Computed values

Crystal  Space group  System  Functional  Result  experiment
NdYCr6  R3m  -  PBE  volume per atom 16.2 Å³ per atom  -
AgZn2Sn  F-43m  -  PBE  mean Fermi speed 11.09 10⁵ m/s  -
Pb3SnNb2O9  P4/mmm  -  MACE-MPA-0 (machine-learned potential)  formation enthalpy -1.89 eV per atom  -
LaAlO3  P3m1  on the lattice of LaScO3  LDA  calculated E_gap 1.75 eV  unstrained LaAlO3 (R-3c): band gap = 5.6 eV (single crystal, optical measurement)
BaCdOS  Cmcm  -  PBEsol  volume per atom 21.0 Å³ per atom  -
vanadium(IV) sulfide  -  isolated sheet, uniaxial strain of -1.5% in the sheet plane, transverse to the shortest primitive vector  LDA  total magnetic moment per atom 0.16 Bohr magnetons per atom  -
copper monofluoride  Fm-3m  -  PBEsol  volume per atom 11.2 Å³ per atom  -
Au5CoSn6  P-3m1  -  SevenNet-0 (machine-learned potential)  formation enthalpy -0.17 eV per atom  -
ScH2F  P4/mmm  -  r2SCAN  formation enthalpy -1.60 eV per atom  -
niobium(V) chloride  P21/c  -  PBE+D3(BJ)  crystal density 2.525 g/cm^3; average nearest-neighbor distance 2.293 Å; a 6.666 Å; b lattice parameter 12.01 Å; cell parameter along the c axis 10.06 Å; conventional-cell β 118.0 deg  NbCl5 (C2/m): density = 2.8 g/cm³
AuCu4In3  P-6m2  -  r2SCAN  volume per atom 17.6 Å³ per atom  -
Mg8S7Se  P3m1  uniaxially strained by +0.5% along [0001]  PBEsol  a 4.019 Å; cell parameter along the c axis 26.32 Å; crystal density 2.245 g/cm^3; average nearest-neighbor distance 2.456 Å; shortest S–neighbor distance in the first coordination shell 2.446 Å; maximum distance from S to its first-shell neighbors 2.456 Å  -